Within r2SCAN, β-MgMoO4 ([100] axis strained uniaxially by +3%) is found to have a mean atomic volume of 13.5 A^3/atom. Experimentally, unstrained MgMoO4 (C2/m) has a volume of 13.23 Å³/atom (293 K, diffraction).